| compound | symmetry | case | functional | remark | result | experiment |
|---|---|---|---|---|---|---|
| iron cobalt boride (FeCoB₂) | Pmc2₁ | (010) facet, 11.7 Å thick film | SevenNet-l3i5 (machine-learned potential) | - | surface energy 2.55 J m-2 | - |
| TaSi₂ (tantalum disilicide) | P3₁12 | neutral tantalum vacancy, 27-atom supercell | PBE | - | mean outward displacement of first-shell atoms from the defect site -0.076 Å; max. displacement of host atoms 0.171 Å | - |
| CuPt-ordered As₂GaIn | - | neutral arsenic vacancy (next to 1 Ga and 3 In), 28-atom supercell, referenced to the pure elements | vdW-DF-C09 | doubtful: it includes the strain energy of another functional's geometry | formation energy E_f 1.87 eV | - |
| PtS₃SeSn | Ima2 | neutral sulfur-on-platinum antisite defect, 24-atom supercell, referenced to the pure elements | revTPSS | doubtful: it includes the strain energy of another functional's geometry | formation energy E_f 2.68 eV | - |
| SSe₃TaW | P3m1 | neutral native selenium interstitial, 24-atom supercell | LDA | - | density of electronic states g(E) within roughly 0.4 eV on either side of the Fermi level 0.156 states/eV per atom | - |
| PtS₂Se₂Sn | Pm | 2D sheet, 1-layer | vdW-DF-cx | doubtful: it includes the strain energy of another functional's geometry | E_f -0.37 eV atom⁻¹ | - |
| BaSrBiCl | P4/mmm | (110) surface, 6.6 Å film | HSE06 | - | VBM depth below vacuum 3.63 eV | - |
| Al2PAs | Cm | - | PET-MAD-S 1.6 (machine-learned potential) | - | average volume per atom 21.7 A^3/atom | - |
| fcc Ca | Fm-3m | - | PBE | - | average volume per atom 42.2 A^3/atom | volume 43.63 Å³/atom (299 K, diffraction) |
| PdPt2Ni | Pmmm | (110) surface, 8.9 Å film | PBEsol | - | net magnetization 0.42 μB/atom | - |
| GeO₆SiSn | P1 | - | PBEsol | - | E_f -1.98 eV atom⁻¹ | - |
| (0001)-oriented dhcp cobalt surface | - | 13.9 Å thick film | rSCAN | - | net magnetization 1.77 μB/atom | - |
| SeSnTe | P3m1 | 2D sheet, 1-layer | PBEsol+D3(BJ) | doubtful | workfunction 4.87 eV | - |
| Cd₂IP | R3m | - | PET-MAD-S 1.6 (machine-learned potential) | - | bulk modulus B0 27 GPa | - |
| BiSSbTe₂ | R3m | 2D sheet, number of layers: 2 | HSE06 | doubtful | VBM depth below vacuum 6.23 eV | - |
| AsP₂Si₃ | - | 2D sheet | LDA | - | electron affinity (EA) 4.29 eV | - |